Computed values

Compound  Symmetry  System  Functional  Remark  Result  experiment
tetragonal ZrGeO₄  I-4m2  -  rigid-ion Morse (force field)  doubtful: it relaxed to a cell whose proportions differ from the given one's by over 8%  bulk modulus 217 GPa  ZrGeO4 (I41/a): bulk modulus 238 GPa (high-pressure angle-dispersive powder X-ray diffraction)
orthorhombic TeO₂  P2₁2₁2₁  -  SevenNet-l3i5 (machine-learned potential)  -  volume 17 Å³ per atom  volume 15.23 Å³/atom (diffraction)
monoclinic Pb₄CdSe₃Te₂  Cm  -  PW91  -  hole mass (harmonic mean over directions) 0.292 m_e  -
tetragonal KMnP  P4/nmm  -  PET-OMat-S (machine-learned potential)  -  volume 26 Å³ per atom  volume 22.77 Å³/atom (diffraction)
cuprite Cu₂O  -  -  LDA+U  -  lowest optical phonon at the zone centre (negative if imaginary) 74.07 cm⁻¹  -
cubic TlO₄Cl  F-43m  +3% equibiaxial strain in (001)  PBE  -  mean electron mass 0.82 electron masses  -
trigonal InAlP₂  P3m1  -1% equibiaxial strain in (11-20)  PBE0@PBE  -  calculated smallest direct gap 3.014 eV  Al0.5In0.5P (alloy, F-43m): smallest direct gap 2.61 eV (film, 6e+17 carriers per cm³, p-type cladding layer in laser structure, photoreflectance)
monoclinic ScInSi₂O₇  C2  -1% equibiaxial strain in (001)  PBEsol  -  energy relative to the unstrained cell 1.794 meV/atom; mean in-plane stress, positive in tension -2.227 GPa  -
spinel Co₂SiO₄  -  under an applied pressure of 4 GPa  PBE  -  net moment 0.9 μB per atom  -
orthorhombic In₃PAsSb  Imm2  -  PET-MAD-S 1.6 (machine-learned potential)  -  energy of formation -0.3 eV per atom  -
rhombohedral GeSi₇C₈  R3m  -  PBEsol  -  volume 11 Å³ per atom  -
Pd2NiCd  Pmm2  spins ferromagnetic  LDA+SOC  doubtful  density of states within about 0.4 eV of the Fermi level 0.935 states/eV per atom  -
FeCoB2  P21/m  +2.4% biaxial strain in the (010) plane, other dimensions held  PBEsol  -  largest spin moment on one atom 0.985 μB; mean in-plane stress, positive in tension 14.53 GPa  -
orthorhombic HfSiO₄  Pmma  -  r2SCAN  doubtful  hole mass (harmonic mean over directions) 1.511 m_e  -
trigonal GaAlNP  P3m1  -0.8% equibiaxial strain in (0001)  PBE  without LO-TO splitting  top optical phonon 678 cm⁻¹  -
monoclinic Fe₃P₂O₁₀  C2/m  [100] axis strained uniaxially by +2%  PBE  -  net moment 0.8 μB per atom  -
orthorhombic LaSc₂F₉  Cmmm  -  HSE03  -  calculated smallest direct gap 8.394 eV  -
tetragonal WMoO₆  P42₁2  -  HSE06@PBE  -  calculated smallest direct gap 2.113 eV  -
trigonal HgZnS₂  P3m1  -  PBE+D3(BJ)  -  elastic constant C13 50.34 GPa; elastic constant C33 122.7 GPa; elastic constant C44 17.35 GPa  -
trigonal Hg₂SeTe  P3m1  -  SevenNet-0 (machine-learned potential)  -  lowest optical phonon at the zone centre (negative if imaginary) 17.79 cm⁻¹  -
tetragonal HfGeO₄  P-42₁m  -  SevenNet-0 (machine-learned potential)  -  lowest optical phonon at the zone centre (negative if imaginary) 108.3 cm⁻¹  -
hexagonal ZrCo₆Ge₆  P6/mmm  +1% equibiaxial strain in (0001)  PET-MAD-S 1.6 (machine-learned potential)  -  energy relative to the unstrained cell 2.615 meV/atom; mean in-plane stress, positive in tension 3.176 GPa  -
orthorhombic Ru₃Ni  Pmmm  +2% equibiaxial strain in (001)  PBE  -  volume 14 Å³ per atom  -
WSe₂  -  2D sheet, in the WS₂ lattice  PBE0@PBE  -  electron affinity 2.9 eV  -